Calculated properties

SbI$_3$Cl$_8$ (space group #2), uniaxially strained by +1% along [100] / MACE-MPA-0+D3(BJ) (machine-learned potential) / average volume per atom 33 Å3/atom; vs lab value: unstrained SbI3Cl8 (P-1): volume 31.29 Å³/atom (diffraction)